First-principles data

DFT (LDA) run on C7H7BrN2S (space group P-1, No. 2) finished: computed smallest direct gap = 3.097 eV
hybrid DFT (HSE06) run on BeCd5S3Te3 (space group Cm, No. 8), (001)-plane biaxial strain: -1.2% finished: computed smallest direct gap = 1.638 eV
DFT (r2SCAN) run on Ba2KO6I (space group R-3, No. 148) (remark: doubtful: the cell's symmetry or starting geometry may have kept it from a lower structure) finished: computed smallest direct gap = 3.911 eV
r2SCAN+D3(BJ) run on C14H12O8S4 (space group P-1), +2% biaxial strain in the (001) plane, other dimensions held finished: computed smallest direct gap = 1.026 eV
DFT (PBEsol) run on wolframite indium niobate, +1.6% [100] uniaxial strain finished: computed smallest direct gap = 3.379 eV
DFT (r2SCAN) run on Ba4AgAuO6 (space group Cmcm), at 15 GPa finished: computed smallest direct gap = 2.064 eV
r2SCAN+rVV10 run on Bi2Sr4O (space group I4/mmm, No. 139) finished: computed smallest direct gap = 1.392 eV
GLLB-SC run on MgAg2Cl2I2 (space group I4/mmm, No. 139), under 1.5 GPa pressure finished: computed smallest direct gap = 3.206 eV
HSEsol run on barium ruthenate (space group P21/m, No. 11) finished: computed smallest direct gap = 1.481 eV, shear modulus (Hill average) = 66.54 GPa, Young's modulus (Hill average) = 172.8 GPa, Poisson's ratio (Hill average) = 0.298, longitudinal speed of sound in a polycrystal = 5.700 km/s, transverse speed of sound in a polycrystal = 3.057 km/s
DFT (PBEsol) run on Sn2Zn2SeTe3 (space group P3m1) finished: computed smallest direct gap = 0.940 eV
optB86b-vdW run on ordered HfSe1.25S0.75 (space group Pm, No. 6), 50% unlike-species pairs, Pm ordering finished: computed smallest direct gap = 0.483 eV
DFT (PBEsol) run on CrZn3O6 (space group R3, No. 146) finished: computed smallest direct gap = 0.555 eV
AM05 run on AuMgRbTe2 (space group Cmme, No. 67) finished: computed smallest direct gap = 2.188 eV
r2SCAN0 run on Sn3Hf2S2Se8 (space group P3m1, No. 156) finished: computed smallest direct gap = 2.607 eV
MN15 run on ordered Mg0.8Zn0.2Se (space group R-3m, No. 166) finished: computed smallest direct gap = 4.104 eV, median energy of the optical transitions = 8.269 eV
DFT (r2SCAN) run on ScGeBiTe4, isolated sheet, biaxial strain ε∥ = +0.5% finished: computed smallest direct gap = 1.033 eV
hybrid DFT (HSE06) run on InZnAsSe (space group R3m, No. 160), under biaxial strain of +4.5% in the (0001) plane, other dimensions fixed finished: computed smallest direct gap = 0.760 eV, median energy of the optical transitions = 4.651 eV, energy relative to the unstrained cell = 40.94 meV/atom, mean in-plane stress, positive in tension = 5.197 GPa
hybrid DFT (HSE06) run on Cd2TaN3 (space group C2/m), +2.4% uniaxial strain along [100], other dimensions held finished: computed smallest direct gap = 2.203 eV, energy relative to the unstrained cell = 7.024 meV/atom, uniaxial stress, positive in tension = 7.297 GPa
hybrid DFT (HSE06) run on Mo5MgSe8 (space group F-43m, No. 216) finished: computed smallest direct gap = 0.898 eV
r2SCAN0 run on cadmium germanium phosphide (space group P-4m2, No. 115) (remark: doubtful) finished: computed smallest direct gap = 1.271 eV [measured: CdGeP2 (chalcopyrite, I-42d): band gap 1.72 eV]
HSE12 run on C10H18Br2N4Te2Sn (space group P-1, No. 2) finished: computed smallest direct gap = 4.160 eV
DD-r2SCANH run on carbon oxysulfide (space group R3m, No. 160), (10-10)-plane biaxial strain: -1% finished: computed smallest direct gap = 8.728 eV
B3LYP run on CuScP2Se6 (space group P-31c, No. 163) finished: computed smallest direct gap = 2.347 eV
LC-ωPBE run on RhTeCl (space group C2/m, No. 12) finished: computed smallest direct gap = 6.197 eV [measured: band gap 0.7 eV (295 K, transmission EELS excitation onset)]
DFT (r2SCAN) run on lithium bismuthate (space group R3c, No. 161), constrained to the LiNbO3 lattice finished: computed smallest direct gap = 1.579 eV [measured: unstrained LiBiO3 (Pccn): optical gap 1.8 eV (diffuse reflectance)]
LC-ωPBE run on SiBi4Te7 (space group P-3m1), +1.5% biaxial strain in the (0001) plane finished: computed smallest direct gap = 4.662 eV
hybrid DFT (HSE06) run on Na2FeC5N6H4O3 (space group Pnnm), -3% biaxial strain in the (001) plane finished: computed smallest direct gap = 4.030 eV, hole mass (harmonic mean over directions) = 4.270 m_e [measured: unstrained Na2FeC5N6H4O3 (Pnnm): optical gap 2.45 eV (single crystal, along a, 100 K, polarized absorption)]
hybrid DFT (HSE06) run on HfBi2SrO6 (space group R3, No. 146) finished: computed smallest direct gap = 4.368 eV, median energy of the optical transitions = 8.018 eV
DD-r2SCANH run on ZrGe2Si3N8 (space group Cc, No. 9) finished: computed smallest direct gap = 5.158 eV
hybrid DFT (HSE06) run on HgAg2GeSe4 (space group Pmn21, No. 31), under biaxial strain of +2% in the (001) plane, other dimensions fixed finished: computed smallest direct gap = 0.543 eV
hybrid DFT (HSE06) run on Sn3Cl8 (space group P21/c, No. 14) finished: computed smallest direct gap = 2.832 eV
DFT (PBEsol) run on CaVAsO6 (space group P312) finished: computed smallest direct gap = 1.714 eV